formula & symmetry & case & theory & remark & result & experiment \\
\hline
In$_4$SbP$_3$ & P$\bar{4}$3m, #215 & - & r²SCAN+D3(BJ)-ATM & - & calculated band gap 0.38 eV & - \\
AgLaO$_3$ & R$\bar{3}$c, #167 & initial space group R3c & GGA-PBE & doubtful & density of states within about 0.2 eV of the Fermi level 0.199 states/eV per atom & - \\
CuAl & R$\bar{3}$m, #166 & - & EAM (force field) & - & energy relative to the P-1 structure -35.86 meV/atom & - \\
CuAl3 & P4/mmm & - & GGA-PBEsol & - & density of states within about 0.2 eV of the Fermi level 0.332 states/eV per atom; mean Fermi velocity 10.01 10⁵ m/s; Drude plasma energy (mean over directions) 9.514 eV; Drude plasma energy (in the basal plane) 9.993 eV; Drude plasma energy (along c) 8.476 eV; resistivity times mean free path, ρλ (mean over directions) 7.114 10⁻¹⁶ Ω m² & - \\
LaTaO$_4$ (lanthanum tantalate) & P2/c, #13 & [001] axis strained uniaxially by -0.5% & GGA-PBEsol & - & volume 13.5 Å³ per atom & unstrained LaTaO4 (Cmc21): volume 13.72 Å³/atom (diffraction) \\
Ti$_2$ZrHfO$_8$ & C2/m, #12 & [001] axis strained uniaxially by -1.5% & GGA-PBE & - & volume 11.7 Å³ per atom & - \\
Al$_2$YLaS$_6$ & R32, #155 & - & GGA-PBEsol & - & mean electron mass 0.78 electron masses & - \\
BaSrNI & R3m & - & GGA-PBE & - & mean electron mass 0.24 electron masses & - \\
NdMo6S8 & R-3 & - & GGA-PBEsol & - & volume 17.7 Å³ per atom & - \\
Ga$_3$In$_5$Pt$_4$ & P$\bar{4}$3m, #215 & - & MACE-MPA-0 (machine-learned potential) & - & shear modulus (Hill average) 18.26 GPa; Young's modulus (Hill average) 51.08 GPa; elastic constant C11 106.4 GPa; elastic constant C12 73.07 GPa; elastic constant C44 19.41 GPa; Poisson's ratio (Hill average) 0.399 & - \\
BrF$_3$ (bromine trifluoride) & Cmc2$_1$, #36 & - & PBE0 & - & calculated band gap 4.50 eV & - \\
anti-NiAs-type niobium nitride & - & - & PW91 & - & density of states within about 0.2 eV of the Fermi level 0.205 states/eV per atom; mean Fermi velocity 4.478 10⁵ m/s; energy relative to the rocksalt structure -151.2 meV/atom & - \\
cubic potassium niobate & - & [111] axis strained uniaxially by +2.4% & GGA-PBEsol & - & calculated smallest direct gap 2.073 eV & - \\
Zr3Si3N8 & R-3m & - & PET-OMat-S+D3(BJ) (machine-learned potential) & - & elastic constant C44 52.24 GPa; Poisson's ratio (Hill average) 0.368; longitudinal speed of sound in a polycrystal 7.701 km/s; transverse speed of sound in a polycrystal 3.524 km/s; elastic Debye temperature 533.7 K & - \\
CoF$_2$ (cobalt(II) fluoride) & P4$_2$/mnm, #136 & (001)-plane biaxial strain: -0.8% & r²SCAN+rVV10 & - & net moment 1.00 μB per atom & - \\
MoWSe$_3$Te & P3m1, #156 & - & rev-vdW-DF2 & - & volume 21.7 Å³ per atom & - \\